First-principles data

According to HSE06, the (11-20) surface of Ba2ZnAl in R3m (6.7 Å film) has a near-Fermi-level density of states (DOS, window half-width ≈ 0.2 eV) of 0.874 states/eV per atom.
At the LDA level, triclinic TlHgInBr5Cl in P1 (remark: doubtful: it relaxed to a cell whose proportions differ from the given one's by over 8%) shows an electron effective mass m* of 0.87 m_e.
At the PBEsol level, orthorhombic intermetallic La6Ru6Zn2Cd in Immm shows a near-Fermi-level density of states (DOS, window half-width ≈ 0.4 eV) of 0.794 states/eV per atom and an excess enthalpy over a mechanical mixture of Immm La2Ru2Zn and Immm La2Ru2Cd of 5.383 meV per atom.
At the HSE06 level, the (001) facet of orthorhombic titanium arsenide Ti2As in Pnma (film thickness 4.1 Å) shows a workfunction of 4.04 eV.
At the HSE06 level, a thin film exposing the (010) face of intermetallic Fe2CoPt3 (~11 Å thick ({110} of the parent tetragonal lattice), outermost Fe replaced by Mn) shows a workfunction of 4.56 eV.
According to rVV10, a neutral Bi vacancy (next to 3 Se and 3 Te) in Bi2Sb4Se3Te6 in P3m1 (45-atom cell, from the pure elements) has an energy of formation of 2.33 eV.
According to MS0, trigonal tin ditelluride in P-3m1 (remark: doubtful) has a near-Fermi-level density of states (DOS, window half-width ≈ 0.4 eV) of 0.604 states/eV per atom.
At the BEEF-vdW level, monoclinic MgCu2SiSTe3 in Cm shows a volume per atom of 26.3 Å³/atom.
At the PBEsol+DMFT level, the Pd_{Fe} defect (site 4 of 4) in cubic iron germanide Fe13Ge3 in Pm-3m (doped with 7.69% palladium) shows a largest paramagnetic-state d-shell local moment at long times of 2.453 μ_B and a maximum equal-time d-shell moment of 2.676 μ_B.
At the r²SCAN level, Pb substituting for Ge in Fe6GaGe in P4/mmm (1 in 4) shows a near-Fermi-level density of states (DOS, window half-width ≈ 0.4 eV) of 0.486 states/eV per atom, a degree of spin polarisation around EF of -15.56 %, a cell spin magnetic moment of 59.95 μ_B and a highest spin magnetic moment among all atomic sites of 2.628 μ_B.
At the PBEsol level, the Cd_{Ga} defect (site 2 of 4) in monoclinic intermetallic Sr3Ga8 in C2/m (1 in every 24 substituted) shows a near-Fermi-level density of states (DOS, window half-width ≈ 0.4 eV) of 0.406 states/eV per atom.
At the PBEsol level, orthorhombic LaCo2AsN in Cmcm shows a magnetic moment per atom of 0.29 μ_B/atom.
At the HSE06 level, a neutral S vacancy in a sheet of SiS (48-atom cell) shows a theoretical maximum bandgap in the neighbourhood of the Fermi energy of 1.055 eV and a theoretical occupied-unoccupied gap of 1.055 eV.
According to r²SCAN+rVV10, triclinic tin lead oxide Sn5PbO8 in P-1 has a volumetric mass density of 6.588 g/cm3, a mean nearest-neighbour distance of 2.077 Å, a lattice parameter along the a axis of 4.901 Å, a cell parameter along the b axis of 5.864 Å, a unit-cell edge length c of 8.173 Å and an average bond length from Sn to its 3 closest atoms of 2.090 Å.
At the r²SCAN+rVV10 level, the As_{Se} defect (site 2 of 2) in trigonal Pb3SSeTe in P3m1 (1 in every 6 substituted) shows a theoretical maximum bandgap in the neighbourhood of the Fermi energy of 0.562 eV and a theoretical occupied-unoccupied gap of 0.000 eV.
At the PBEsol level, the Au_{Al} defect in zinc-blende aluminium antimonide (1 in every 27 substituted) (remark: doubtful: the moment doesn't fit the electron count, so bands are partly filled on this k-mesh) shows a cell spin magnetic moment of 0.748 μ_B and a highest spin magnetic moment among all atomic sites of 0.078 μ_B.
At the r²SCAN level, Si substituting for As in La4Ge2As in I-42d (1 in 4) shows a lattice parameter along the a axis of 9.355 Å, a unit-cell edge length c of 9.335 Å, a doped-site bond distance d_avg, averaged over the 8 nearest neighbours of 3.233 Å and a ΔV_atom/V_atom of 0.360 %.
At the HSE06 level, the Pb_{Cu} defect in stannite Cu2ZnSiTe4 (1 in every 8 substituted) shows a theoretical maximum bandgap in the neighbourhood of the Fermi energy of 0.419 eV and a theoretical occupied-unoccupied gap of 0.000 eV. In experiments on undoped Cu2ZnSiTe4 (tetragonal, I-42m), the band gap is 1.47 eV.
According to HSE06, the (11-20) surface of RbHgTlCl6 in P312 (10.2 Å film) has a theoretical lowest direct band-gap energy E_dir of 3.424 eV.
At the r²SCAN+rVV10 level, tetragonal scandium iron aluminum germanide Sc2FeAl4Ge2 in I4/mmm shows a near-Fermi-level density of states (DOS, window half-width ≈ 0.2 eV) of 0.425 states/eV per atom.
At the PBEsol level, monoclinic calcium scandium copper selenide CaScCuSe3 in P21/m shows a bulk modulus B of 58 GPa.
According to sX-LDA, the (11-20) facet of trigonal rubidium lithium aluminum fluoride Rb2LiAlF6 in P-3m1 (film thickness 8.8 Å) has a theoretical band-gap energy of 7.84 eV.
At the PBEsol level, the Hf_{Ti} defect (site 1 of 2) in orthorhombic TiGeO4 in Pmmm (1 in every 8 substituted) shows a theoretical maximum bandgap in the neighbourhood of the Fermi energy of 1.379 eV and a theoretical occupied-unoccupied gap of 1.379 eV.
According to HSE06, orthorhombic chromium antimony trisulfide in Pnma has a theoretical band-gap energy of 1.76 eV. Experimentally, it has a band gap of 0.9 eV (resistivity against temperature).
According to HSE06, Br substituting for Cl in Ac2NOCl in P3m1 (1 in 9) has a substitution energy E_sub of 0.44 eV.
At the r²SCAN+SOC level, the Ag_{Mg}^{0} defect (next to 4 Ag, 8 Ca and 2 Mg) in monoclinic intermetallic Ca3Mg2Ag in C2/m (36-atom simulation cell, with respect to the elemental phases) (remark: doubtful: it includes the strain energy of another functional's geometry) shows an energy of formation of -0.47 eV.
According to BLYP, orthorhombic ordered Mo0.75W0.25Pt in Fmm2 (remark: doubtful: it includes the strain energy of another functional's geometry) has a ΔHf of -0.23 eV atom⁻¹.
At the r²SCAN+D3(BJ) level, a neutral Y vacancy (8-fold site) in Y5Si3 in I4/mcm (32-atom cell, Y-rich) shows an energy of formation of 1.93 eV.
According to LDA, orthorhombic niobium palladium platinum germanide Nb2PdPtGe2 in Pmc21 (remark: doubtful: it includes the strain energy of another functional's geometry) has an excess enthalpy over a mechanical mixture of Pnma NbPtGe and Pnma NbPdGe of -5.855 meV per atom.
According to PBEsol, triclinic In3AlN2AsP in P1 has a volume per atom of 21.3 Å³/atom.
According to PET-OMat-S (machine-learned potential), a neutral Pd vacancy (next to 1 Se and 5 Te) in Pd2Te3Se in P21 (24-atom cell, from the pure elements) (remark: doubtful: it includes the strain energy of another functional's geometry) has an energy of formation of 0.86 eV.
According to PET-OMAD-S+D3(BJ) (machine-learned potential), monoclinic aluminum gallium sulfide AlGa2S3 in Cm has a Hill shear modulus of 21.50 GPa, a Hill-averaged Young's modulus of 53.64 GPa, an ω_max(Γ) of the simulation cell of 449.0 cm-1, an excess enthalpy over a mechanical mixture of C2/m GaS and C2/m AlS of -9.932 meV per atom and a Voigt-Reuss-Hill Poisson ratio ν_VRH of 0.247.